DFT results

At the PET-MAD-S 1.6+D3(BJ) (machine-learned potential) level, α-Ge3N4 shows an atomic volume of 12.3 A^3/atom.

According to PW91, rhombohedral ZnPbS2 (space group #166) has an atomic volume of 21.3 A^3/atom.

At the PBE level, rhombohedral ordered GaP0.4As0.4Sb0.2 (space group #160) (-2.4% biaxial strain in the (10-10) plane) shows a relative change in the (10-10) interplanar spacing of 1.527 %.

At the PBE0@PBE level, a 2D sheet of BiSbS3 (on the lattice of BiSbSe3) shows a calculated Eg^dir of 2.361 eV.

At the HSE06@PBE level, gamma-AlH3 shows a calculated Eg^dir of 4.452 eV. In the lab, AlH3 (R-3c) shows an optical gap of 3.72 eV (powder, UV-vis diffuse reflectance absorption edge).

According to GW (G0W0@PBE), 2H-SnS2 (space group P-3m1) (+0.5% biaxial strain in the (0001) plane) has a calculated VBM–CBM gap of 2.00 eV. In experiments on unstrained SnS2 (2H polytype, hexagonal layered, P-3m1), the band gap is 2.48 eV (single crystal, 0 K, FTIR optical absorption).

According to GLLB-SC, a 2D sheet of InYSe2Cl2 (on the lattice of YInTe2Cl2) has a hole conductivity effective mass (directional harmonic mean) of 1.226 m₀.

According to PBEsol+SOC, zinc-blende BiGa has an electronic DOS in a window of about ±0.2 eV centered on the Fermi energy of 0.138 states/eV per atom.

At the PBEsol level, SnGeSTe (space group R3m) (-1.2% biaxial strain in the (0001) plane) shows an atomic volume of 24.8 A^3/atom.

According to CHGNet 0.3.0 (machine-learned potential), fluorite-type SiO2 has an atomic volume of 8.4 A^3/atom. As measured, SiO2 (P3221) has a volume of 13.03 Å³/atom (diffraction).

At the r²SCAN level, monoclinic MoP2 (space group #12) shows an electronic DOS in a window of about ±0.2 eV centered on the Fermi energy of 0.222 states/eV per atom.

At the r²SCAN level, MgGeNSb (space group P3m1) (remark: without LO-TO splitting) shows a top zone-centre optical mode of 668 cm⁻¹.

At the MACE-MPA-0 (machine-learned potential) level, Ga3AlAs3Sb (space group P3m1) shows an enthalpy of formation of -0.29 eV/atom.

At the PBE level, MnFe2Ni2 (space group P4/mmm) (-2.25% uniaxial strain along [001]) (remark: doubtful) shows an electronic DOS in a window of about ±0.2 eV centered on the Fermi energy of 0.925 states/eV per atom, a DOS spin polarization near EF of -7.12 %, a largest atomic spin magnetic moment of 3.110 μ_B, a strain energy Es of 1.943 meV atom⁻¹ and a σ (uniaxial, tension positive) of -2.175 GPa.

According to PBEsol, rhombohedral ordered W0.2Mo0.8 (space group #166) has a calculated VBM–CBM gap of 0.00 eV.

At the r2SCAN+rVV10 level, rhombohedral AlBNAs (space group #160) (at 1 GPa) shows a cell parameter a of 2.978 Å, a cell length c of 39.35 Å, a crystal density of 4.178 g cm⁻³, a ⟨dNN⟩ of 1.880 Å, a min. Al–1NN distance of 1.826 Å and a longest Al–X distance (X = first-shell neighbor) of 1.924 Å.